DFT results

According to r2SCAN+rVV10, In3PS3 (Pmn21) has an average volume per atom of 26 Å^3/atom. At the DFT-r2SCAN level, CuInSSe2Ti (Cmcm) shows an average volume per atom of 21 Å^3/atom. According to r2SCAN+U, CuGe2O7Ra2 (P-421m) has an average volume per atom of 17 Å^3/atom. At the DFT-r2SCAN level, V4Mo2C3As3 (C2/c) shows an average volume per atom of 12 Å^3/atom. According to r2SCAN+U+rVV10, NH4WCl6 (C2/c) has an average volume per atom of 17 Å^3/atom. When it is measured, the volume is 17.64 Å³/atom (diffraction). At the DFT-r2SCAN level, CrHfIr2 (P4/mmm) shows an average volume per atom of 16 Å^3/atom. At the DFT-r2SCAN level, Ca2S4Sn (Pbam) shows an average volume per atom of 23 Å^3/atom. At the DFT-r2SCAN level, Al2CaPtZn (I4mm) shows an average volume per atom of 19 Å^3/atom. At the DFT-r2SCAN level, Pd3Si (C2/m) shows an average volume per atom of 14 Å^3/atom. At the DFT-r2SCAN level, As3P (Pmm2) shows an average volume per atom of 21 Å^3/atom. According to DFT-r2SCAN, BiGaO6Ru (P42nm) has an average volume per atom of 12 Å^3/atom. According to r2SCAN+rVV10, AgBaSe6Sn2 (C2/c) has an average volume per atom of 29 Å^3/atom. According to r2SCAN+rVV10, AgK2P (Cmcm) has an average volume per atom of 27 Å^3/atom. In experiments on AgK2P (Cmcm), the volume is 28.14 Å³/atom (diffraction). According to DFT-r2SCAN, G-phase Co16Ge7Ta6 has an average volume per atom of 13 Å^3/atom. At the DFT-r2SCAN level, Ag5ZnAl2 (Pbam) shows an average volume per atom of 16 Å^3/atom. According to DFT-r2SCAN, Ag2AuBa4 (C2/m) has an average volume per atom of 42 Å^3/atom. At the DFT-r2SCAN level, CaO3Pb (Pnma) shows an average volume per atom of 14 Å^3/atom. At the r2SCAN+rVV10 level, BaBr4Hg (I41/a) shows an average volume per atom of 34 Å^3/atom. According to r2SCAN+rVV10, KReOBr4 (C2/m) has an average volume per atom of 26 Å^3/atom. According to DFT-r2SCAN, Ca2GaZn7 (P-4m2) has an average volume per atom of 19 Å^3/atom. At the r2SCAN+U level, CdCl6LiMn (P42nm) shows an average volume per atom of 23 Å^3/atom. At the DFT-r2SCAN level, RbPd2O3 (R-3m) shows an average volume per atom of 18 Å^3/atom. According to DFT-r2SCAN, GeLa2Ru (P21/m) has an average volume per atom of 26 Å^3/atom. At the DFT-r2SCAN level, ZrCu3Ge2 (C2/m) shows an average volume per atom of 15 Å^3/atom.